According to MACE-MPA-0 (machine-learned potential), CaMnCl5 (space group C2/c) has a volume of 27.1 Å³/atom.
At the MACE-MPA-0 (machine-learned potential) level, AsNO (space group Cc, no. 9) shows a volume of 16.1 Å³/atom.
At the r²SCAN level, Lu3AlO6 (space group R3, no. 146) (at p = 9 GPa) shows a volume of 11.5 Å³/atom.
At the HISS level, Ni3InSnS2 (space group R-3m, no. 166) (-0.75% (0001) biaxial strain) shows a volume of 15.7 Å³/atom.
At the PET-OMat-S (machine-learned potential) level, Nb3V3Fe2 (space group C2/m, no. 12) shows a volume of 14.5 Å³/atom.
According to r²SCAN, InGa6P7 (space group I-4m2) (+1% biaxial strain in the (110) plane) has a volume of 21.2 Å³/atom.
According to GGA-PBEsol, Mn5Ir4 (space group I4/mmm, no. 139) (at p = 12 GPa) (remark: not the ground state) has a volume of 11.8 Å³/atom.
At the GGA-PBEsol level, ordered Ga0.5Al0.5Sb (space group R3m, no. 160) shows a volume of 29.0 Å³/atom.
According to r2SCAN+D3(BJ), nitrogen (space group P6_3/mmc, no. 194) (remark: doubtful: two programs disagree under rev-vdW-DF2) has a volume of 20.1 Å³/atom.
At the SevenNet-l3i5 (machine-learned potential) level, Cs2HgSe2 (space group C2/m, no. 12) (remark: doubtful) shows a volume of 45.9 Å³/atom. Experiment gives Cs2HgSe2 (Pbam) a volume of 39.83 Å³/atom (100 K, diffraction).
At the DFT-LDA level, CsNa2PSe4 (space group I-42m, no. 121) shows a volume of 28.7 Å³/atom.
At the DFT-LDA level, CaCrO2 (space group P4/mmm, no. 123) (remark: not the ground state; doubtful) shows a volume of 10.9 Å³/atom.
According to HSE, PdCo2Pt5Ni2 (space group P2/m) (-1% uniaxial strain along [100]) has a volume of 14.1 Å³/atom.
According to r²SCAN, Zn2SbTi3O8 (space group R-3m) (+1% biaxial strain in the (10-10) plane) has a volume of 11.6 Å³/atom.
At the PBEsol+U level, β-manganese pyrovanadate (space group C2/m, no. 12) (-2.4% (001) biaxial strain) shows a volume of 12.3 Å³/atom. Experiment gives unstrained Mn2V2O7 (C2/m) a volume of 12.85 Å³/atom (diffraction).
At the WC level, antiferrodistortive strontium titanate (+1.5% (110) biaxial strain) shows a volume of 12.1 Å³/atom. Experiment gives unstrained SrTiO3 (I4/mcm) a volume of 11.84 Å³/atom (diffraction).
At the GGA-PBEsol level, lithium ytterbium sulfide (space group R-3m, no. 166) shows a volume of 18.8 Å³/atom.
According to PET-MAD-S 1.6+D3(BJ) (machine-learned potential), WMoAs2Br2 (space group P3m1, no. 156) has a volume of 20.8 Å³/atom.
According to GGA-PBEsol, La3PdGa5 (space group P-62m, no. 189) has a volume of 21.8 Å³/atom.
According to GGA-PBEsol, TiZr2C2 (space group Immm, no. 71) has a volume of 14.0 Å³/atom.
According to GGA-PBEsol, Zr4HfCrN6 (space group C2/m, no. 12) has a volume of 12.5 Å³/atom.
At the GGA-PBEsol level, TaMnRhPt (space group Pmmm, no. 47) (parallel spin configuration) shows a volume of 14.2 Å³/atom.
At the r²SCAN level, Zn4S2SeTe (space group Pm, no. 6) shows a volume of 22.5 Å³/atom.
According to r2SCAN+D3(BJ), C7H3ClN2O2 (space group P-1, no. 2) has a volume of 12.2 Å³/atom. When it is measured, the volume is 12.91 Å³/atom (294 K, diffraction).